DFT results

ZrO2 (space group P42/nmc), (100) surface, 7.1 Å film by LDA => IP 6.04 eV
ordered Hf0.5Zr0.5O2 (space group C2/m, no. 12), 2D sheet, 1-layer by rVV10 => IP 8.00 eV
rhombohedral germanium(II) selenide (space group R3m, no. 160), 2D sheet, 1-layer by LDA (remark: doubtful) => IP 5.83 eV [experiment: GeSe (orthorhombic (GeS-type, Pnma)): ionisation energy 5.47 eV (photoemission)]
Ca4ZnO5 (space group I4/m, no. 87), (110) surface, 15.9 Å thick film by GGA-PBE => IP 3.61 eV
ordered W0.5Mo0.5Se0.5Te1.5 (space group P21/m, no. 11), 2D sheet, 1-layer by optB88-vdW (remark: doubtful) => IP 4.91 eV
chalcopyrite CuAlSe2 (space group I-42d), (110) surface, 4.0 Å film by r2SCAN0 => IP 7.15 eV
InGaS3 (space group C2/m), (001) surface, 7.0 Å film by LDA (remark: doubtful: a label or description may not fit the structure that was computed) => IP 5.63 eV
ordered Mg0.5Zn0.5O (space group P3m1, no. 156), (11-20) surface, 8.2 Å thick film by LDA => IP 5.99 eV